First-principles data

* Li₂Be₂PAs (space group P6̄m2): r2SCAN electron effective mass 0.31 m_0
* SrPdCl₆ (space group R3̄m): PBEsol minimum optical phonon frequency ω_min at the Γ point (imaginary modes negative) -50.40 cm^-1
* rhombohedral Sb: r2SCAN volume 31.6 Å^3/atom [measured: volume = 29.99 Å³/atom (78 K, diffraction)]
* 3C-AlN: sX-LDA calculated smallest direct gap 5.161 eV [measured: AlN (F-43m): smallest direct gap = 5.93 eV (film, spectroscopic ellipsometry)]
* Na₂LaBiSe₃S (space group Pm): r2SCAN ρ_calc 5.095 g/cm³, ⟨d_NN⟩ 2.938 Å, lattice parameter along the a axis 7.326 Å, b 4.255 Å, unit-cell parameter c 7.345 Å, angle β between the conventional lattice vectors a and c 109.3 degrees
* Mg2HgZn2Te5 (space group R3m), at 1 GPa: HSE06 minimum optical phonon frequency ω_min at the Γ point (imaginary modes negative) 18.67 cm^-1
* CsClF₆ (space group R3̄): PBEsol unit-cell parameter c 7.875 Å, ρ_calc 3.310 g/cm³, ⟨d_NN⟩ 1.964 Å
* CaCu (space group R-3m): PBEsol volume 25.7 Å^3/atom
* CdSiO₃ (space group Ibam), same cell size and shape as ZnSiO₃: r2SCAN calculated bandgap 2.92 eV [measured: unstrained CdSiO3 (P21/c): band gap = 5.1 eV (powder, 10 K, synchrotron UV-VUV luminescence excitation edge)]
* Al₂STe₂ (space group Imm2): WC (remark: without LO-TO splitting) highest optical phonon frequency at Γ 463 cm^-1
* Mg2Zn3STe4 (space group R3m): HSE06 calculated bandgap 1.61 eV
* Bi3SbO2Te4 (space group Cm), on the lattice of Bi3SbO2Se4: PBEsol calculated bandgap 0.36 eV
* WPt2 (space group Immm), -2.25% uniaxial strain along [100]: SCAN+rVV10 density of states within about 0.2 eV of the Fermi energy 0.475 states/eV per atom, Fermi-surface average of v_F 6.540 10⁵ m/s, uniaxial tensile stress (negative in compression) -12.26 GPa
* GaAsO4 (space group Cmmm): PET-OMAD-S (machine-learned potential) volume 9.8 Å^3/atom [measured: GaAsO4 (P3121): volume = 13.63 Å³/atom (293 K, diffraction)]
* CdIn4P4S (space group R3m): HSE06 calculated bandgap 1.29 eV
* Zr₂Ti₂AsSb (space group I4mm): HSE12s density of states within about 0.2 eV of the Fermi energy 0.445 states/eV per atom
* Pt₄Ag₃ (space group I4/mmm): EAM (force field) minimum optical phonon frequency ω_min at the Γ point (imaginary modes negative) 33.89 cm^-1
* InGa₃P₄ (space group Pmm2): r2SCAN (remark: without LO-TO splitting) highest optical phonon frequency at Γ 383 cm^-1
* Fr₂Li₂Hg₂TeSe₃ (space group C2): HSE06 calculated bandgap 1.54 eV
* BaMgAg₂V₂O₈ (space group P3̄), ε_[11̄00] = +1.5%, uniaxial: HSE12s calculated smallest direct gap 5.055 eV, strain energy 0.964 meV/atom, uniaxial tensile stress (negative in compression) 1.518 GPa
* Ge8SiC (space group Imm2), -2.4% biaxial strain in the (001) plane: r2SCAN longest C–neighbour distance in the first coordination sphere 2.154 Å, ε_⊥ (normal to the (001) plane) 1.675 %
* θ-MnN (space group I4/mmm), ε_[110] = +1.5%, uniaxial: PBEsol+DMFT largest long-lived d-shell local moment in the paramagnetic state 3.725 μB, maximum instantaneous local moment of a d shell 3.899 μB
* LiZrPdGa (space group F4̄3m): r2SCAN formation energy per atom -0.69 eV atom⁻¹
* Mg2Hg2S3Te (space group Cmmm): PBEsol+D3(BJ) volume 20.4 Å^3/atom